Ga4Al3SbAs6 (R3m), +2.25% shear strain between [11-20] and [0001]
functional: HSE
calculated electronic band gap: 0.7 eV

orthorhombic SnBrI (Pnma)
functional: optB88-vdW
calculated electronic band gap: 2.2 eV

rhombohedral CaSn₄Se₅ (R-3m), +2.4% shear deformation between [0001] and [11-20]
functional: AM05
remark: doubtful: the gap is so narrow that the bands may be crossed or inverted
calculated electronic band gap: 0.0 eV

4H-germanium, +1% [0001] uniaxial strain
functional: HSEsol
calculated electronic band gap: 0.6 eV

SrYMg4Co2 (Amm2)
functional: HSE
calculated electronic band gap: 0.0 eV

CaWO4 (I41/a)
functional: GW (G0W0@PBE)
calculated electronic band gap: 6.1 eV

orthorhombic TaMoIrRh (Pmmm), at the lattice parameters of WMoIrRh
functional: HSE
calculated electronic band gap: 0.0 eV

tetragonal xenon tetrafluoride (I4/m), at p = 4 GPa
functional: optB86b-vdW
calculated electronic band gap: 3.1 eV

tetragonal CsRb₂AsO₄ (I-42m)
functional: HSEsol
calculated electronic band gap: 5.0 eV

monoclinic bismuth dioxide (C2/c)
functional: evGW0@r2SCAN
calculated electronic band gap: 2.6 eV
measured: optical gap = 2.0 eV (monoclinic, powder, UV-Vis diffuse reflectance)

orthorhombic ordered Ag₂In₀.₅Ga₀.₅ (Cmcm)
functional: HSE12s
calculated electronic band gap: 0.0 eV

TlGaF6 (R-3), +3% biaxial strain in the (0001) plane
functional: optB88-vdW
calculated electronic band gap: 2.8 eV

tetragonal CdSiN₂ (I-42d)
functional: HSE
calculated electronic band gap: 3.1 eV

WP2 (Cmc21), +2.4% shear strain between [100] and [001]
functional: TM
calculated electronic band gap: 0.0 eV
measured: unstrained WP2 (Cmc21): band gap = 0 eV (a metal, no gap)

monoclinic AgCu₂Sn₄ (C2/m)
functional: r²SCAN
calculated electronic band gap: 0.0 eV

tetragonal Zr₂Pd₂InP (I-42d), +2.25% biaxial (100) strain at constant perpendicular cell length
functional: r²SCAN
calculated electronic band gap: 0.5 eV